First-principles data

- WSi2P4 [R3m]: DFT (r2SCAN) volume 19.1 Å³/atom
- TcCu49Ge6 [Pm]: DFT (r2SCAN) volume 11.9 Å³/atom
- Ga₄Ru₃Mn [Im3̄m, cubic]: DFT (r2SCAN) volume 13.6 Å³/atom
- silicon carbide [Pmc2₁, orthorhombic]: DFT (r2SCAN) volume 10.4 Å³/atom; vs experiment: SiC (R3m): volume = 10.35 Å³/atom (diffraction)
- CoFe₃Ta₄Si₄ [Pm, monoclinic]: r2SCAN+rVV10 volume 13.3 Å³/atom
- Sn₂TeSe [P2₁/c, monoclinic]: r2SCAN+rVV10 volume 29.9 Å³/atom
- Ag₅YTe₄ [P2/c, monoclinic]: r2SCAN+rVV10 volume 25.8 Å³/atom
- CuK₃S₂ [R3̄c, rhombohedral]: r2SCAN+rVV10 volume 29.8 Å³/atom
- Nb₄Bi₅AgO₁₈ [Pmc2₁, orthorhombic]: hybrid DFT (HSE06) volume 13.9 Å³/atom
- TiAlLaBaO₆ [R3, rhombohedral]: DFT (r2SCAN) volume 11.8 Å³/atom
- Ba₃Si₄Se [I4/mcm, tetragonal]: DFT (r2SCAN) volume 30.7 Å³/atom
- Nb₂CaO₄ [Pbcm, orthorhombic]: DFT (r2SCAN) volume 12.6 Å³/atom; vs experiment: volume = 12.55 Å³/atom (diffraction)
- VTiHf₂Te₂ [P4mm, tetragonal]: r2SCAN+D4 volume 22.9 Å³/atom
- Fe₃Ac [P2₁/m, monoclinic]: DFT (r2SCAN) volume 19.2 Å³/atom
- Zr₄HgBi₂N₃ [P3̄m1, trigonal]: DFT (r2SCAN) volume 18.7 Å³/atom
- Ca₂Cs₇H₁₁ [I4/mmm, tetragonal]: r2SCAN+rVV10 volume 25.4 Å³/atom
- lithium vanadyl phosphate [P1̄, triclinic]: r2SCAN+U volume 10.6 Å³/atom
- BeTeO4 [I-4]: DFT (r2SCAN) volume 14.8 Å³/atom
- ScH₂I [P2₁/c, monoclinic]: DFT (r2SCAN) volume 19.1 Å³/atom
- W₃TiNaSi₈N₁₆ [P6̄m2, hexagonal]: DFT (r2SCAN) volume 11.3 Å³/atom
- NiHfSb [P6₃/mmc, hexagonal], spin polarization neglected: DFT (r2SCAN) volume 18.1 Å³/atom
- Sn₂SeS [R3m, rhombohedral]: r2SCAN+rVV10 volume 25.9 Å³/atom
- Pt8AlGe6As [Pm]: OFR2 volume 16.2 Å³/atom
- Co₂Zr₁₆As₁₇ [R3̄m, rhombohedral]: DFT (r2SCAN) volume 19.8 Å³/atom
- PdNiTi [P4/nmm, tetragonal]: DFT (r2SCAN) volume 13.8 Å³/atom
- Tl₂Sc₅B₈ [R3̄m, rhombohedral]: r2SCAN+rVV10 volume 12.6 Å³/atom
- Mn₃YO₅ [P6₃/mmc, hexagonal]: DFT (r2SCAN) volume 12.8 Å³/atom
- MoBiTlO₅ [P1̄, triclinic]: DFT (r2SCAN) volume 18.9 Å³/atom
- SnMg₃₁Te₂₄S₈ [Cmm2, orthorhombic]: HSEsol volume 30.3 Å³/atom
- Re₂Ta₂CrO₁₅ [C2, monoclinic]: r2SCAN+rVV10 volume 14.1 Å³/atom
- TaHf₄ScO₁₂ [Cmm2, orthorhombic]: hybrid DFT (HSE06) volume 12.3 Å³/atom
- CrB-type NbB [Cmcm]: DFT (r2SCAN) volume 11.4 Å³/atom; vs experiment: volume = 11.39 Å³/atom (diffraction)